Simulation summary

alpha-quartz silica, +3% equibiaxial strain in (0001)
functional: Tersoff (force field)
energy relative to the unstrained cell: 8.073 meV/atom
mean in-plane stress, positive in tension: 3.137 GPa

LaYAl$_{2}$O$_{6}$ (space group R32, #155)
functional: SevenNet-0 (machine-learned potential)
lowest optical phonon at the zone centre (negative if imaginary): -91.44 cm⁻¹

HfZrGe$_{2}$O$_{8}$ (space group Pmm2, #25)
functional: DFT-LDA
mean electron mass: 0.26 electron masses

AgGaSSe, 2D sheet, lattice parameters set to InGaSSe values
functional: HSEsol
theoretical band gap: 0.0 eV

In$_{3}$AlP$_{4}$ (space group P$\bar{4}$3m, #215), -1.2% equibiaxial strain in (001)
functional: r²SCAN
theoretical smallest direct gap: 1.724 eV
observed: In3AlP4 (alloy, P63mc): band gap 2.05 eV (nanostructure, 300 K, cathodoluminescence)

ScGe2SbSe5 (space group P3m1)
functional: SCAN
theoretical band gap: 0.7 eV

LaB$_{12}$Ge (space group P4/mmm, #123)
functional: MACE-MPA-0 (machine-learned potential)
energy of formation: -0.1 eV per atom

SnSi$_{5}$C$_{6}$ (space group P3m1, #156)
functional: PW91
hole mass (harmonic mean over directions): 0.610 m_e

cubic strontium stannate (space group Pm$\bar{3}$m, #221)
functional: r²SCAN+SOC
theoretical band gap: 2.1 eV
observed: SrSnO3 (Pnma): band gap 3.9 eV (powder, 295 K, UV-Vis-NIR reflectance)

In$_{3}$GaN$_{3}$As (space group P3m1, #156), +2% equibiaxial strain in (11$\bar{2}$0)
functional: GGA-PBEsol
energy relative to the unstrained cell: 5.515 meV/atom
mean in-plane stress, positive in tension: 3.112 GPa

yttrium niobate (YNbO$_{4}$) (space group P$\bar{4}$m2, #115)
functional: revPBE
remark: doubtful
mean electron mass: 0.65 electron masses

PdNi (space group P-6m2)
functional: GGA-PBE
lattice constant a: 2.706 Å
lattice constant c: 4.229 Å
density: 10.22 g/cm³
mean distance to the nearest neighbour: 2.629 Å
shortest distance from Ni to its first shell of neighbours: 2.629 Å
longest distance from Ni to its first shell of neighbours: 2.706 Å

WMoSe4 (space group Pmma), +3% biaxial strain in the (100) plane
functional: HSE06@PBE
theoretical band gap: 1.1 eV
observed: Mo0.5W0.5Se2 (monolayer, P63/mmc): optical gap 1.65 eV (monolayer, 12 K, photoluminescence)

Na5VO5 (space group C2/c)
functional: PBE+U
net moment: 0.0 μB per atom

KNaBr$_{3}$ (space group R$\bar{3}$c, #167)
functional: PBE+D4
energy of formation: -1.4 eV per atom

Ba$_{2}$Ni$_{2}$Cd (space group C2/c, #15)
functional: GGA-PBE
lattice constant a: 10.50 Å
lattice constant b: 6.223 Å
lattice constant c: 8.284 Å
β of the conventional cell: 103.3 °